Computed values

| crystal | space group | case | theory | remark | calculated band-gap energy [eV] | observed |
|---|---|---|---|---|---|---|
| chalcopyrite zinc silicon arsenide | I-42d | - | HSE06 | - | 1.8 | band gap = 1.7 eV |
| tetragonal CrRh2Sn | I4/mmm | under uniaxial strain of +2% in the [110] direction | HSE06 | - | 0.0 | - |
| tetragonal LuMgNO | P4/mmm | under biaxial strain of +2% in the (110) plane | r2SCAN50 | - | 5.0 | - |
| Tl3TeBr | C2/m | - | HSE06 | - | 0.9 | - |
| orthorhombic HfNa2Rb2Te4 | C222 | - | evGW0@r2SCAN | - | 3.7 | - |
| monoclinic O4ScY | Cm | - | HSE06 | - | 5.4 | - |
| triclinic S3Se5 | P1 | - | HSE06+D3 | - | 2.5 | - |
| hexagonal CaGeRh3Si | P-6m2 | - | HISS+SOC | - | 0.0 | - |
| Pb3MgSe4 | R-3m | - | HSE06 | - | 0.7 | - |
| hexagonal AgCu3 | P-6m2 | - | TM | doubtful: the cell isn't fully relaxed | 0.0 | - |
| tetragonal InNi6Ta | P4/mmm | - | HSE06 | - | 0.0 | - |
| monoclinic I2MoO2 | C2/c | - | HSE06 | doubtful | 0.2 | - |
| orthorhombic InVO4 (indium vanadate) | Cmcm | - | r2SCAN+D3(BJ)-ATM | - | 3.6 | - |
| GaAl4N5 | I-4 | at 10 GPa | RS-DDH | - | 5.1 | - |
| monoclinic AsCoO4 | C2/m | (100) biaxial strain, ε∥ = +2.4%, ε⊥ = 0 | r2SCAN+D3(BJ) | - | 1.7 | - |
| tetragonal Ag2CdS4V | I-4 | - | PBEsol | - | 0.0 | - |